DFT results

orthorhombic AgAl(AsO4)F in Pnna by r2SCAN+rVV10 -> compression modulus 97 GPa
monoclinic ZnSnO2 in C2/m by r²SCAN -> compression modulus 48 GPa
cubic SiO2 in Ia-3d by GGA-PBEsol -> compression modulus 93 GPa; vs measured: SiO2 (rutile type, P42/mnm): bulk modulus = 313 GPa (single crystal, single-crystal XRD compression)
orthorhombic CsCuAl2Te4 in Ama2 by r2SCAN+rVV10 -> compression modulus 20 GPa